AlGaTeSe [#156]
functional: PBE+D3(BJ)
mh* (harmonic average over directions): 0.225 m_0
polycrystalline shear modulus in the Voigt-Reuss-Hill approximation: 17.52 GPa
Hill Young's modulus EH: 43.69 GPa
highest Gamma-point phonon wavenumber of the calculated cell: 403.9 cm-1
mixing enthalpy with respect to P-6m2 Ga₂TeSe and P-6m2 Al₂TeSe: -8.642 meV/atom

WTe₂, freestanding sheet
functional: PBEsol
lattice parameter a: 3.496 Å
mean nearest-neighbour (NN) spacing: 2.713 Å
thickness d from the bottommost to the topmost atom: 3.626 Å
average distance d_avg from Te to the 3 nearest atoms: 2.713 Å

IrNiSi2 [Pmm2], (110) surface, 4.5 Å film
functional: PBE
workfunction: 5.00 eV

wurtzite CdS [P63mc], Al substituting for Cd, 1 in 18
functional: r2SCAN
lattice parameter a: 4.153 Å
cell parameter along the c axis: 6.787 Å
doped-site bond distance d_avg, averaged over the 4 nearest neighbours: 2.293 Å
volume change per atom: -0.492 %

InAl₃C₃ [#187], lead substitutional on indium (Pb_In), 1 in 4
functional: PBEsol
lattice parameter a: 3.402 Å
cell parameter along the c axis: 9.479 Å
doped-site bond distance d_avg, averaged over the 2 nearest neighbours: 2.170 Å
volume change per atom: 0.407 %

MoWS₄ [#187], under -1% of biaxial strain in the (0001) plane
functional: WC
computed max. energy gap near EF: 0.924 eV
computed occupied-unoccupied gap: 0.924 eV
expt.: unstrained MoWS4 (alloy, P63/mmc): band gap = 1.4 eV (photoluminescence at ambient conditions)

wurtzite MgSe [P63mc]
functional: PBEsol
formation energy per atom: -1.22 eV per atom
expt.: MgSe (phase not stated): formation enthalpy = -272.9 kJ/mol

CuO [#131], (101) surface plane, 7.7 Å film
functional: PBE
surface formation energy: 0.59 J/m^2